## CaZrSiF2 (P3m1)
r2SCAN results
remark: without LO-TO splitting
highest optical phonon frequency at Γ: 367 cm-1

## MgNiO2 (P4/mmm)
r2SCAN+U results
remark: without LO-TO splitting
highest optical phonon frequency at Γ: 523 cm-1

## SrGe3Se4 (R3m)
B3LYP results
remark: without LO-TO splitting
highest optical phonon frequency at Γ: 200 cm-1

## Pb2ZrTiO6 (PZT 50/50) (R3m)
HSE06 results
remark: without LO-TO splitting
highest optical phonon frequency at Γ: 815 cm-1

## magnesium gold oxide (MgAu2O4) (I41/a)
r2SCANh results
remark: without LO-TO splitting
highest optical phonon frequency at Γ: 653 cm-1

## zinc-blende boron phosphide (F-43m)
HSE06 results
remark: without LO-TO splitting
highest optical phonon frequency at Γ: 843 cm-1
experiment: highest zone-centre phonon = 794 cm⁻¹ (zinc blende, 300 K, Raman scattering)

## Tl2Hg4GaCl9 (P-1)
HSEsol results
remark: without LO-TO splitting
highest optical phonon frequency at Γ: 401 cm-1

## YMg5Al9C10 (P1)
r2SCANh results
remark: without LO-TO splitting
highest optical phonon frequency at Γ: 756 cm-1